Compound & Space group & System & measured & Functional & Remark & Result \\
\hline
Ba₂SrUO₆ & #148 & - & - & DFT-HSE06 & - & theoretical band-gap energy 4.2 eV \\
PdPt₄Ni₃ & #139 & - & - & MACE-MPA-0 (machine-learned potential) & - & min. optical phonon freq. at Γ (imag. as negative) 75.19 cm-1 \\
ScGe₂BiSe₅ & #160 & - & - & r2SCAN+rVV10 & - & density 5.763 g/cm^3; average nearest-neighbor distance 2.683 Å; a 3.912 Å; c-axis lattice parameter 51.78 Å \\
SrGeSb₂O₈ & #12 & - & - & SOGGA11 & - & m_e* 0.53 m_0 \\
ordered TiS₀.₂Se₁.₈ & #156 & cell parameters taken from Hf₅SSe₉ & - & DFT (LDA) & - & electronic density of states near the Fermi level (within about 0.4 eV) 0.635 states/eV per atom \\
Al₂Ti₂O₇ & #227 & - & - & DFT-r2SCAN & - & directional harmonic mean hole mass ⟨1/m_h*⟩⁻¹ 0.998 m_0 \\
MnSnSe4 & P2/m & spins up-down-up-down & - & rVV10 & - & average nearest-neighbor distance 2.570 Å \\
ZrNbSi4C6 & Pmm2 & - & - & DFT-HSE06 & doubtful: it includes the strain energy of another functional's geometry & E_f -0.1 eV atom⁻¹ \\
GeSeTe & #71 & at 4.5 GPa & GeSeTe (β) at ambient pressure: density 5.2 g/cm³ (phase obtained by shock compression) & rVV10 & - & a 3.626 Å; lattice parameter b 7.452 Å; c-axis lattice parameter 12.28 Å; density 5.590 g/cm^3; average nearest-neighbor distance 2.508 Å \\
Sc₃Zr₂Co₂ & #12 & at 4 GPa & - & DFT-PBEsol & - & volume per atom 18 Å³ per atom \\
Ti₂SnSe₆ & #162 & cell parameters taken from Hf₂SnSe₆ & - & r2SCAN+D3(BJ) & - & second-order elastic constant C33 10.05 GPa; second-order elastic constant C44 5.75 GPa; Hill-averaged Poisson ratio 0.233 \\
Nb7Sn & I4/mmm & -1.2% biaxial strain in the (110) plane & - & DFT-HSE06 & - & electronic density of states near the Fermi level (within about 0.2 eV) 0.966 states/eV per atom \\
CrPt₂Cd & #123 & cell parameters taken from CrPt₂Ag & - & DFT-PBEsol & - & compression modulus 226 GPa \\
TlNbOBr4 & C2 & +1.6% biaxial strain in the (010) plane, other dimensions held & - & DFT (LDA) & - & directional harmonic mean hole mass ⟨1/m_h*⟩⁻¹ 0.576 m_0 \\
Ni₂Ag₂In₅Bi & #156 & (0001) in-plane biaxial strain of +1.5% & - & SevenNet-0 (machine-learned potential) & - & volume per atom 22 Å³ per atom \\
K₂Cd₂STeSe & #8 & (001) in-plane biaxial strain of +0.75% & - & DFT-r2SCAN & - & strain energy 0.240 meV/atom; direction-averaged in-plane stress σ_ip (positive for tension) 0.248 GPa \\
Ag8In & I4/mmm & - & - & r2SCAN+rVV10 & - & volume per atom 17 Å³ per atom \\
pyrite-type GeN₂ & - & (001) in-plane biaxial strain of -1% & - & DFT-PBEsol & - & volume per atom 8 Å³ per atom \\
ordered Sr₀.₂₅Ca₀.₇₅O₃ & #5 & - & - & SevenNet-l3i5 (machine-learned potential) & - & volume per atom 14 Å³ per atom \\
Mg₄Nb₂O₉ & #176 & - & Mg4Nb2O9 (P-3c1): volume 10.79 Å³/atom (diffraction) & DFT-PBEsol & - & volume per atom 11 Å³ per atom \\
Zr₅Se₄ & #87 & under uniaxial strain of +2% in the [110] direction, other dimensions fixed & - & DFT-PBEsol & - & theoretical band-gap energy 0.0 eV \\
Mg₆Co₂Ag & #164 & - & - & DFT-PBEsol & - & compression modulus 65 GPa \\
LuFeC₂ & #129 & - & - & DFT-r2SCAN & - & E_f -0.3 eV atom⁻¹ \\
Sc5Sb4Se & I4/m & on the lattice of Sc5Sb4Te & - & DFT-r2SCAN & - & second-order elastic constant C33 143.8 GPa; second-order elastic constant C44 32.40 GPa; Hill-averaged Poisson ratio 0.228; polycrystalline P-wave velocity 4.746 km/s; aggregate shear-wave velocity V_S 2.816 km/s; Debye temperature from elastic wave velocities 315.7 K \\
Ge₂MnTe₄ & #166 & - & - & mBEEF & - & electronic density of states near the Fermi level (within about 0.2 eV) 0.421 states/eV per atom; DOS spin polarization near E_F 59.40 %; maximum spin magnetic moment on a single atom 3.956 Bohr magnetons \\
In3AsSb2 & P-3m1 & P-3m1 order with 33% unlike pairs & - & MS-PBEl & - & electronic density of states near the Fermi level (within about 0.4 eV) 0.525 states/eV per atom \\
Sc6TeSe & Amm2 & +1% biaxial strain in the (001) plane & - & DFT-r2SCAN & - & strain energy 2.283 meV/atom; direction-averaged in-plane stress σ_ip (positive for tension) 1.475 GPa \\
Sr2LaMn2O7 & I4mm & spins alternating (110) planes & Sr2LaMn2O7 (bilayer Ruddlesden-Popper, tetragonal, type-A AFM, I4/mmm): ordered moment 2.63 μB (for Mn, 20 K, single crystal neutron diffraction) & SOGGA11 & - & electronic density of states near the Fermi level (within about 0.4 eV) 0.161 states/eV per atom; maximum spin magnetic moment on a single atom 3.045 Bohr magnetons \\
Pd3Al7 & Im-3m & - & - & DFT-PBEsol & - & volume per atom 16 Å³ per atom \\
Ga₆Te₂Se₃S & #156 & - & - & SevenNet-0+D3(BJ) (machine-learned potential) & - & G_H 13.17 GPa; aggregate Young's modulus Y (VRH) 33.94 GPa; second-order elastic constant C11 61.50 GPa; second-order elastic constant C12 23.56 GPa; second-order elastic constant C13 11.81 GPa; second-order elastic constant C33 35.93 GPa \\
Se & C2221 & +0.5% uniaxial strain along [100] & - & rev-vdW-DF2 & - & longest Se–X distance (X = first-shell neighbor) 2.518 Å; average transverse strain 0.001 % \\
TiRu₂MoN₄ & #164 & at 9 GPa & - & LAK & - & electronic density of states near the Fermi level (within about 0.2 eV) 0.810 states/eV per atom \\